Calculated properties

AK13 gives Fr2KScCl6 (francium potassium scandium chloride) (space group Fm-3m) (in the unit cell of Fr2KAlCl6) a median energy of the optical transitions of 13.21 eV.
HSE06+D3 predicts that Bi4Cl4S2SeTe (space group Cm) has a calculated band gap of 1.82 eV.
r2SCAN meta-GGA gives Pb7Se5Te2 (space group R3m) a volume of 40.2 Å³ per atom.
LMBJ predicts that Nb2O5 (niobium oxide) (space group C2/m) (applied [100]–[010] shear of +2.25%) has a calculated band gap of 3.61 eV. Experimentally, unstrained Nb2O5 (phase not stated) has a band gap of 3.4 eV (approximate).
DD-r²SCANH predicts that COS (space group R3m) (external pressure of 6 GPa) has a calculated smallest direct gap of 6.935 eV.
r²SCAN+rVV10+SOC predicts that AlCu2Ga4InLa2 (space group Pmm2) has a density of states within about 0.2 eV of the Fermi level of 0.263 states/eV per atom.
PET-MAD-S 1.6 (machine-learned potential) gives Zr6InBi (space group Pm-3) a formation energy of -0.33 eV per atom.
r2SCAN meta-GGA predicts that NbAs (space group Cmcm) has a bulk modulus of 167 GPa. Experiment gives NbAs (tetragonal, I41md) a bulk modulus of 179.6 GPa (powder, 300 K, high-pressure XRD).
DFT (PBEsol) predicts that SrOs2O6 (strontium osmium oxide) (space group P63/mcm) (remark: without LO-TO splitting) has a highest zone-center phonon of 655 cm⁻¹.
MACE-MPA-0 (machine-learned potential) predicts that AsO6PbSb (space group P312) has an elastic constant C44 of 35.90 GPa, a Poisson's ratio (Hill average) of 0.294, a longitudinal speed of sound in a polycrystal of 5.007 km/s, a transverse speed of sound in a polycrystal of 2.703 km/s and an elastic Debye temperature of 370.3 K.
r2SCAN meta-GGA predicts that CuAlS2 (copper aluminum sulfide) (space group Cm) has a density of 3.473 g/cm³ and a mean distance to the nearest neighbour of 2.226 Å. As measured, CuAlS2 (I-42d) has a density of 3.45 g/cm³.
DD-r²SCANH gives CClN (space group Pmmn) (external pressure of 4.5 GPa) a calculated band gap of 8.24 eV.
HSE06 hybrid DFT predicts that Cd3Se4TeZn2 (space group R3m) has a volume of 27.8 Å³ per atom.
HSE12 predicts that Lu3ScGe4 (lutetium scandium germanide) (space group Cm) (+2% (010) biaxial strain) (remark: doubtful: the average over energy may be far from the value at the Fermi level itself, and can even change the other way) has a density of states within about 0.2 eV of the Fermi level of 0.342 states/eV per atom.
rSCAN gives MoFeGa intermetallic (space group I4mm) (remark: doubtful: it includes the strain energy of another functional's geometry) a formation energy of 0.09 eV per atom.
HSE06 hybrid DFT predicts that MnMoP2 (manganese molybdenum phosphide) (space group P63/mmc) (remark: doubtful) has a shear modulus (Hill average) of 67.07 GPa, a Young's modulus (Hill average) of 171.3 GPa, an elastic constant C11 of 204.2 GPa, an elastic constant C12 of 85.06 GPa, an elastic constant C13 of 93.30 GPa and an elastic constant C33 of 199.5 GPa.
DFT (PBEsol) predicts that Ta2GaC (tantalum gallium carbide) (space group R-3m) has a density of states within about 0.2 eV of the Fermi level of 0.444 states/eV per atom, a mean Fermi velocity of 5.148 10⁵ m/s, a shear modulus (Hill average) of 72.18 GPa, a Young's modulus (Hill average) of 193.1 GPa, an elastic constant C11 of 345.6 GPa and an elastic constant C12 of 119.9 GPa.
DFT-LDA gives Ta4ReTe10 (tantalum rhenium telluride) (space group Cm) a density of states within about 0.4 eV of the Fermi level of 0.528 states/eV per atom.
DFT (PBEsol) gives LaVS4 (lanthanum vanadium sulfide) (space group I41/a) a shear modulus (Hill average) of 14.00 GPa, a Young's modulus (Hill average) of 39.27 GPa, an elastic constant C11 of 89.42 GPa, an elastic constant C12 of 55.20 GPa and an elastic constant C13 of 55.49 GPa.
DFT (PBEsol) gives TaGaF3 (tantalum gallium fluoride) (space group Pm-3m) (remark: doubtful: a missing or small moment may come from starting with too little spin, or none) a formation energy of -1.43 eV per atom.
DFT (PBEsol) predicts that Sr2RhCdN (space group P4/mmm) has a calculated band gap of 0.00 eV.
revTPSS predicts that ZrNb2Mn (space group P4/mmm) (+4.5% uniaxial strain along [110]) has a density of states within about 0.2 eV of the Fermi level of 0.938 states/eV per atom and a mean Fermi velocity of 3.610 10⁵ m/s.
DFT (PBEsol) gives LaYCu2O4 (lanthanum yttrium copper oxide) (space group P-3m1) (remark: without LO-TO splitting) a highest zone-center phonon of 718 cm⁻¹.
DFT-LDA predicts that Ni2AgS4 (nickel silver sulfide) (space group P2/m) (external pressure of 9 GPa) has a density of states within about 0.4 eV of the Fermi level of 0.441 states/eV per atom.
SevenNet-0 (machine-learned potential) gives Y4Co2Sn5 intermetallic (space group C2/m) a shear modulus (Hill average) of 21.40 GPa, a Young's modulus (Hill average) of 58.50 GPa, a Poisson's ratio (Hill average) of 0.366, a longitudinal speed of sound in a polycrystal of 3.866 km/s, a transverse speed of sound in a polycrystal of 1.775 km/s and an elastic Debye temperature of 207.3 K.
r2SCAN meta-GGA predicts that IrB2 (iridium boride) (space group Pmmn) (external pressure of 20 GPa) has a longest distance from Ir to its first shell of neighbours of 2.219 Å and a change in volume of -6.031 %.
HSE06 hybrid DFT gives Ba2MnMoO6 (barium manganese molybdenum oxide) (space group P4/mmm) (remark: doubtful) a spin polarisation near the Fermi level of 37.34 %.
HSE06+D3 gives La2PbI2 (lanthanum lead iodide) (space group R-3m) (+0.5% (001) biaxial strain) a strain normal to the (001) plane of -0.487 %.
DFT (PBEsol) gives HfTaMo2Ge2 (hafnium tantalum molybdenum germanide) (space group P4mm) a volume of 16.4 Å³ per atom.
SOGGA11 gives Sc2SnSe (scandium tin selenide) (space group Cmcm) a formation energy of -1.28 eV per atom.
r2SCAN meta-GGA predicts that AlB5N4P2 (space group R3) has a density of 3.076 g/cm³, a mean distance to the nearest neighbour of 1.623 Å, a lattice constant a of 4.948 Å, a lattice constant c of 15.20 Å and a mean distance from the B site to its 4 nearest neighbours of 1.769 Å.
r2SCAN meta-GGA gives HgMg2S2Te (space group Imm2) a hole mass (harmonic mean over directions) of 0.618 m_e.